DFT results

Calculations on wurtzite CdTe (P63mc) (started as wurtzite) with Stillinger-Weber (force field) yield an atomic volume of 34 Å³ per atom. When CdTe (F-43m) is measured, the volume is 34.01 Å³/atom (diffraction).

Calculations on WReS3Te (P3m1) (on the lattice of VReS3Te) with DFT-LDA yield a magnetic moment of 0.0 μB/atom.

Calculations on cubic perovskite BaMoO₃ with DFT (PBEsol) yield a bulk modulus B_0 of 198 GPa.

Calculations on CoZn₅O₆ (Cm, no. 8) with HSE06 hybrid DFT (remark: not the ground state) yield a maximum local spin moment of 2.514 μB.